At the PBEsol+SOC level, Cu4Fe2SiGeS8 (space group Pm) shows a magnetic moment of 0.50 μB/atom.

According to HSE, AuMnO2 (space group C2/m) (remark: not the ground state) has a magnetic moment of 1.00 μB/atom.

According to r²SCAN, Pb2MnO3 (space group Immm) (remark: not the ground state) has a magnetic moment of 0.60 μB/atom.

According to BLYP, Fe2Pt3 (space group I4/mmm) (on the lattice of Fe2Ni3) has a magnetic moment of 1.08 μB/atom.

At the GGA-PBEsol level, NiGaO3 (space group P63/mmc) (-0.5% biaxial strain parallel to (11-20)) shows a magnetic moment of 0.20 μB/atom.

According to r2SCAN+D3(BJ), orthorhombic copper germanate (-1.5% uniaxial deformation along [010], cell otherwise fixed) (remark: not the ground state) has a magnetic moment of 0.20 μB/atom.

At the DFT-LDA level, MnFe2Co3 (space group P4/mmm) (+2.4% biaxial strain parallel to (110)) shows a magnetic moment of 2.33 μB/atom.

At the AM05+SOC level, Ni3Pd (space group Pm-3m) (in the Ni3Fe lattice) shows a magnetic moment of 0.58 μB/atom. As measured, unstrained Ni0.75Pd0.25 (alloy, Fm-3m) has a saturation moment per atom of 0.59 μB.